DFT (r2SCAN) gives sodium gadolinium fluoride in I41/amd a cell volume per atom of 13.6 Å³ per atom. DFT (r2SCAN) gives WRu3 in Pmm2 a cell volume per atom of 14.1 Å³ per atom. DFT (r2SCAN) gives Fe2NiPt5 in Pbam a cell volume per atom of 14.1 Å³ per atom. DFT (r2SCAN) gives Zr3AsSe3 in I4132 a cell volume per atom of 22.7 Å³ per atom. DFT (r2SCAN) predicts that K3Sc3HfS8 in R-3m has a cell volume per atom of 24.2 Å³ per atom. r2SCAN+rVV10 gives ordered SnTe0.8S0.2 in I4/mmm a cell volume per atom of 30.3 Å³ per atom. DFT (r2SCAN) gives Mg3AuAl3Ge2 in P-62m a cell volume per atom of 17.9 Å³ per atom. DFT (r2SCAN) gives GeAs2O4 in P21/c a cell volume per atom of 16.0 Å³ per atom. DFT (r2SCAN) predicts that Hf2Zr8MnSb5 in I422 has a cell volume per atom of 21.7 Å³ per atom. r2SCAN+rVV10 gives LaSc5Sb6 in C2/m a cell volume per atom of 26.8 Å³ per atom. DFT (r2SCAN) gives Na2BaNpF8 in I-4m2 a cell volume per atom of 15.5 Å³ per atom. DFT (r2SCAN) gives LaTiTaGe2 in I-4m2 a cell volume per atom of 20.7 Å³ per atom. r2SCAN+U gives Sr12Zn2Co6O25 in C2/m a cell volume per atom of 13.3 Å³ per atom. DFT (r2SCAN) predicts that Mo3Ir5 in Amm2 has a cell volume per atom of 14.6 Å³ per atom. DFT (r2SCAN) gives Fr2TcF7 in C2/c a cell volume per atom of 19.4 Å³ per atom. DFT (r2SCAN) gives Sc3Co8Zn in R3m a cell volume per atom of 13.3 Å³ per atom. r2SCAN+rVV10 gives RbLiPr2S4 in Cmcm a cell volume per atom of 26.2 Å³ per atom. r2SCAN+U gives K6MnF12 in R-3 a cell volume per atom of 18.4 Å³ per atom. DFT (r2SCAN) gives KH2C10O8S4 in P-1 a cell volume per atom of 13.8 Å³ per atom. In the lab, KH2C10O8S4 (P-1) shows a volume of 13.72 Å³/atom (293 K, diffraction). r2SCAN+rVV10 predicts that RuBr4 in P2/m has a cell volume per atom of 27.1 Å³ per atom. DFT (r2SCAN) predicts that Cs2CeNp3O12 in R-3m has a cell volume per atom of 19.2 Å³ per atom. r2SCAN+rVV10 predicts that Cs6CaCl8 in R-3 has a cell volume per atom of 36.8 Å³ per atom. r2SCAN+U gives barium nickel fluoride in Cmc21 a cell volume per atom of 14.6 Å³ per atom. In experiments on BaNiF4 (Cmc21), the volume is 14.59 Å³/atom (296 K, diffraction). DFT (r2SCAN) gives Au7Sb3 in Immm a cell volume per atom of 21.8 Å³ per atom.